First-principles data

- ZrFeNi3Pd (R3m): DFT-PBEsol volume 13.3 Å³ per atom
- HfZrMnSi2 (C2/m): DFT-r2SCAN volume 16.0 Å³ per atom
- Sr4Pt2Cd6AlGa7 (I-42m): DFT-PBEsol volume 22.1 Å³ per atom
- nickel(II) selenide (P-3m1): DFT (LDA) volume 17.4 Å³ per atom [observed: NiSe (P63/mmc): volume = 15.51 Å³/atom (diffraction)]
- MgSc4Ag (P4/mmm): DFT-r2SCAN volume 23.0 Å³ per atom
- HfPtGe (Pnma): MACE-MPA-0 (machine-learned potential) volume 17.0 Å³ per atom
- iron platinum (C2/m): DFT-PBEsol volume 13.5 Å³ per atom [observed: FePt (P4/mmm): volume = 13.80 Å³/atom (diffraction)]
- NbNi4P2 (P42/mnm): MACE-MPA-0 (machine-learned potential) volume 11.9 Å³ per atom